[HSE06@PBE] α-molybdenum ditelluride, +1% biaxial strain in the (0001) plane: calculated minimum vertical band gap = 1.442 eV; vs measured: unstrained MoTe2 (P63/mmc): smallest direct gap 1.06 eV (spectroscopic ellipsometry)
[GW (G0W0 from PBE)] Al2SeS (P-6m2), on the lattice of Ga2SeS: calculated bandgap = 1.91 eV
[r2SCAN] W3Mo2N5 (Cm), -0.5% biaxial strain in the (100) plane: cell parameter a = 7.596 Å, lattice parameter b = 2.845 Å, c = 9.908 Å, ρ = 13.37 g/cm³, average nearest-neighbor distance = 2.141 Å, shortest N–neighbor distance in the first coordination shell = 2.122 Å
[PBEsol] Li2BiNbSe6 (P4/m), at 0.5 GPa: volume per atom = 25.1 Å3/atom
[PET-OMat-S (machine-learned potential)] KScPb2O6 (Amm2), at 12 GPa: volume per atom = 14.2 Å3/atom
[PET-MAD-S 1.6 (machine-learned potential)] 24R-SiC (R3m), +1.5% uniaxial strain along [0001]: volume per atom = 10.5 Å3/atom; vs measured: unstrained SiC (24-layer polytype, R3m): volume 10.37 Å³/atom (diffraction)
[PBEsol] C15 HfV2 (Fd-3m), -1% biaxial strain in the (001) plane: density of states N(E) averaged over approximately EF ± 0.2 eV = 2.085 states/eV per atom, E(ε) − E(0) = 0.141 meV per atom, ⟨σ∥⟩ (tension positive) = -0.266 GPa
[HSE03] WMoS2Se2 (Cm), +3.6% uniaxial strain along [001]: calculated bandgap = 1.08 eV; vs measured: WMoS2Se2 (alloy, P63/mmc): optical gap 1.74 eV (nanostructure, UV-Vis absorbance)
[PET-OMat-S (machine-learned potential)] HfTi3C3N (R3m): volume per atom = 10.7 Å3/atom
[PET-MAD-S 1.6 (machine-learned potential)] Pd2Ni2AuIn5 (Pm), +2% biaxial strain in the (001) plane: volume per atom = 18.9 Å3/atom
[GFN1-xTB (tight binding)] ordered Sn0.125Si0.375Ge0.5 (Amm2), +2.4% uniaxial strain along [010]: E(ε) − E(0) = 3.638 meV per atom, uniaxial tensile stress (negative in compression) = 2.002 GPa
[PET-MAD-S 1.6 (machine-learned potential)] HfTi2Nb2N5 (R-3m), -2.4% uniaxial strain along [11-20]: volume per atom = 10.4 Å3/atom
[PBEsol] CsLaTi2S6 (P-6m2): E_form = -1.45 eV per atom
[rSCAN] zinc blende gallium phosphide: Voigt-Reuss-Hill Poisson ratio ν_VRH = 0.245, Vickers hardness HV from an empirical formula = 8.515 GPa, polycrystalline longitudinal sound velocity = 6.406 km/s, polycrystalline transverse sound velocity = 3.722 km/s, Debye temperature from elastic constants = 449.0 K; vs measured: Poisson's ratio 0.31 (single crystal), Knoop hardness 9 GPa, longitudinal speed of sound 6.32 km/s (298 K), transverse speed of sound 3.75 km/s, Debye temperature 446 K (sphalerite)
[optB88-vdW] MnCo2Ni (P4/mmm): volume per atom = 10.8 Å3/atom
[LDA+U] brucite-type H2NiO2 (remark: without LO-TO splitting): top zone-centre optical mode = 3516 cm^-1; vs measured: highest zone-centre phonon 3636 cm⁻¹ (beta, brucite type, powder, 300 K, FTIR transmission)